{"compound": "rhombohedral Cd4SnTe5", "space_group": "R-3m, rhombohedral", "method": "SOGGA", "formation energy per atom [eV/atom]": -0.27}
{"compound": "hexagonal In2O3", "space_group": "P6_3/mmc, hexagonal", "method": "PBEsol", "lowest ω_opt(Γ) (< 0 if imaginary) [cm^-1]": 66.50}
{"compound": "TiRu2", "space_group": "Fd-3m", "method": "HSE06", "calculated energy band gap [eV]": 0.00}
{"compound": "tetragonal ScTiCu", "space_group": "P4/nmm, tetragonal", "method": "LDA", "atomic volume [Å3/atom]": 16.1}
{"compound": "tetragonal PbS2", "space_group": "I4/mcm, tetragonal", "system": "uniaxial strain ε = +3.6% along [100]", "method": "PET-OMAD-S (machine-learned potential)", "atomic volume [Å3/atom]": 23.2}
{"compound": "SrPt2Al9", "space_group": "P6/mmm", "method": "PET-OMat-S (machine-learned potential)", "lowest ω_opt(Γ) (< 0 if imaginary) [cm^-1]": -64.12}
{"compound": "tetragonal BaPdN", "space_group": "P4_2/mmc, tetragonal", "method": "MS-B86bl", "remark": "doubtful: it includes the strain energy of another functional's geometry", "formation energy per atom [eV/atom]": -0.37}
{"compound": "monoclinic Ti2V3C4", "space_group": "C2/m, monoclinic", "system": "P = 4 GPa", "method": "PBEsol", "remark": "without LO-TO splitting", "maximum zone-center phonon frequency (no LO-TO splitting) [cm^-1]": 762}
{"compound": "tetragonal RhPdZnAl", "space_group": "P4mm, tetragonal", "method": "r2SCAN", "density of electronic states g(E) within roughly 0.2 eV on either side of the Fermi level [states/eV per atom]": 0.291, "avg. Fermi velocity v_F [10⁵ m/s]": 6.252, "free-carrier plasma energy averaged over all directions [eV]": 5.503, "ħω_p,ab [eV]": 5.867, "orientationally averaged ρλ figure of merit [10⁻¹⁶ Ω m²]": 13.86, "resistivity–mean free path product in the basal plane [10⁻¹⁶ Ω m²]": 11.93}
{"compound": "monoclinic Zr2NbTiSi4", "space_group": "Pm, monoclinic", "method": "MS-B86bl", "formation energy per atom [eV/atom]": -0.76}
{"compound": "rhombohedral YZnAsO", "space_group": "R-3m, rhombohedral", "method": "BLYP", "atomic volume [Å3/atom]": 18.6}
{"compound": "TiMn2S6", "space_group": "P-3m1", "method": "r2SCAN", "maximum atom-resolved spin moment [Bohr magnetons]": 3.183}
{"compound": "orthorhombic CaLuNO", "space_group": "Pmma, orthorhombic", "method": "SevenNet-l3i5 (machine-learned potential)", "bulk modulus K [GPa]": 99}
{"compound": "W2RuAl3", "space_group": "P63/mmc", "method": "PBEsol", "lowest ω_opt(Γ) (< 0 if imaginary) [cm^-1]": 106.7, "phonon resistivity ρ_ph perpendicular to c at T = 300 K [uOhm cm]": 47.21, "ρ_c (phonon-limited, 300 K) [uOhm cm]": 26.06, "EPC constant λ": 0.302, "electron mean free path at 300 K [nm]": 5.221}
{"compound": "tetragonal AgInTe2", "space_group": "I-42m, tetragonal", "expt.": "AgInTe2 (I-42d): formation enthalpy -115 kJ/mol (at 298 K, by electromotive force measurements)", "method": "PBEsol", "formation energy per atom [eV/atom]": -0.14}
{"compound": "YInSc2Al2N6", "space_group": "Cm", "method": "PBEsol", "ε(0)": 42.5}